Calculated properties

| Compound | Symmetry | System | experiment | Method | Remark | Highest phonon wavenumber at q = 0 (without LO–TO splitting) [1/cm] |
|---|---|---|---|---|---|---|
| orthorhombic tungsten diphosphide | - | biaxially strained by +1% in the (001) plane | unstrained WP2 (Cmc21): highest zone-centre phonon = 550 cm⁻¹ (single crystal, Raman scattering) | PET-OMAD-S (machine-learned potential) | without LO-TO splitting | 514 |
| SnCoGe | F-43m | - | - | PBEsol | without LO-TO splitting | 205 |
| magnesium orthogermanate | Imma | under 16 GPa pressure | Mg2GeO4 (Fd-3m) at ambient pressure: highest zone-centre phonon = 777 cm⁻¹ (powder, Raman) | PBEsol | without LO-TO splitting | 848 |
| ordered Ga0.4Al0.6As | C2 | - | - | PBEsol | without LO-TO splitting | 353 |
| AuCuSc2Te4 | I-42m | with the lattice vectors of AuCuIn2Te4 | - | PBEsol | without LO-TO splitting | 237 |
| CoPt2Ni2 | I4mm | - | - | PBEsol | without LO-TO splitting | 259 |
| Y2AlSi2 | Immm | biaxially strained by +1% in the (001) plane | - | HSE06 | without LO-TO splitting | 361 |
| Cu2Si | Fm-3m | on the lattice of Cu2Ge | - | HSE06 | without LO-TO splitting | 271 |
| Sn3Pb3Si2 | P3m1 | biaxially strained by -0.5% in the (0001) plane | - | PET-OMat-S (machine-learned potential) | without LO-TO splitting | 391 |
| Na2CsNbO4 | I-42m | with the lattice vectors of Na2TlNbO4 | - | PBEsol | without LO-TO splitting | 813 |
| Rb3TlCl4 | I4/mmm | -3% biaxial strain in the (100) plane | - | PBEsol | without LO-TO splitting | 159 |
| CaMgAsCl | R-3m | under 6 GPa pressure | - | r2SCAN+D3(BJ) | without LO-TO splitting | 326 |